Experiment gives SiC (R3m) a volume of 10.33 Å³/atom (diffraction). PBE predicts that 4H-SiC has a cell volume per atom of 10 Å³/atom.
SevenNet-l3i5 (machine-learned potential) gives inverse Heusler NiFe<sub>2</sub>Si a cell volume per atom of 11 Å³/atom.
PBE gives cubic ordered In<sub>0.25</sub>Ga<sub>0.75</sub>Sb (P-43m, #215) a cell volume per atom of 32 Å³/atom.
PBE predicts that monoclinic Ti<sub>2</sub>HfZrO<sub>8</sub> (P2, #3) has a cell volume per atom of 13 Å³/atom.
RPBE gives hexagonal Ir<sub>6</sub>YLuB<sub>4</sub> (P6/mmm, #191) a cell volume per atom of 14 Å³/atom.
Measurements on MgRh2O4 (Fd-3m) find a volume of 11.08 Å³/atom (diffraction). PBE predicts that spinel MgRh2O4 (Fd-3m) has a cell volume per atom of 11 Å³/atom.
WC gives rhombohedral RbO<sub>3</sub>Br (R3m, #160) a cell volume per atom of 17 Å³/atom.
SevenNet-l3i5 (machine-learned potential) predicts that trigonal Al<sub>2</sub>YN<sub>3</sub> (P-3m1, #164) has a cell volume per atom of 10 Å³/atom.